PBEsol gives ScPt$_2$Zn [P4/mmm] a ΔE$_f$ of -0.95 eV/atom.
TM gives Ta$_4$Ti$_2$C$_3$ [P31m] a ΔE$_f$ of -0.69 eV/atom.
mBEEF predicts that ZnHgSn$_2$As$_4$ [I$\bar{4}$] has a ΔE$_f$ of -0.14 eV/atom.
MACE-MPA-0 (machine-learned potential) predicts that Ca2Pd2Mg [Immm] has a ΔE$_f$ of -0.67 eV/atom.
HSE06 predicts that As$_2$Te$_2$Se [P2$_1$/m] (remark: doubtful: it includes the strain energy of another functional's geometry) has a ΔE$_f$ of 0.05 eV/atom.
Measurements on NdIr2 (Fd-3m) find a formation enthalpy of -203 kJ/mol (give or take 0.016, by direct synthesis calorimetry). rMS-RPBEl predicts that NdIr2 [Fd-3m] has a ΔE$_f$ of -0.62 eV/atom.
r²SCAN gives Y$_3$AlGeO$_8$ [Cm] a ΔE$_f$ of -3.04 eV/atom.
r²SCAN predicts that SnHg$_4$S$_2$Te$_3$ [Cm] has a ΔE$_f$ of -0.14 eV/atom.
r²SCAN gives Ba$_2$Y$_2$Zn$_3$Ag$_5$ [P1] a ΔE$_f$ of -0.24 eV/atom.
LDA gives WMo$_3$SSe$_7$ [P3m1] (remark: doubtful: it includes the strain energy of another functional's geometry) a ΔE$_f$ of -0.74 eV/atom.
PET-MAD-S 1.6 (machine-learned potential) predicts that LuPb [Cmcm] has a ΔE$_f$ of -0.46 eV/atom.
r²SCAN gives MgScCu$_2$ [Fm$\bar{3}$m] a ΔE$_f$ of -0.21 eV/atom.
LAK gives VSi [P2$_1$3] a ΔE$_f$ of -0.40 eV/atom.
PBEsol gives TaVSi$_2$As$_2$ [P4mm] a ΔE$_f$ of -0.55 eV/atom.
optB88-vdW gives BaMgTe2 [R-3m] a ΔE$_f$ of -1.40 eV/atom.
PBEsol predicts that FeBe$_3$ [P4/mmm] (remark: not the ground state) has a ΔE$_f$ of -0.19 eV/atom.
LDA predicts that AsPTe$_3$ [Cm] has a ΔE$_f$ of 0.06 eV/atom.
PET-OMat-S+D3(BJ) (machine-learned potential) predicts that Cu$_4$Zr$_2$Se$_3$S$_3$ [Cm] has a ΔE$_f$ of -0.82 eV/atom.
r²SCAN+SOC predicts that ZrNbGa2Sb2 [P4mm] has a ΔE$_f$ of -0.40 eV/atom.
r²SCAN+rVV10+SOC gives ZnRhIn2 [P4/mmm] a ΔE$_f$ of -0.14 eV/atom.
PET-OMat-S (machine-learned potential) gives CdBe$_2$S$_2$Se [Imm2] a ΔE$_f$ of -0.81 eV/atom.
AM05 gives HfZnNiAl [P6$_3$mc] a ΔE$_f$ of -0.47 eV/atom.
MACE-MPA-0 (machine-learned potential) predicts that BaZn [Pm-3m] has a ΔE$_f$ of -0.17 eV/atom.
rVV10 gives Zr$_2$Ti$_2$Se$_3$S$_5$ [Cm] a ΔE$_f$ of -1.41 eV/atom.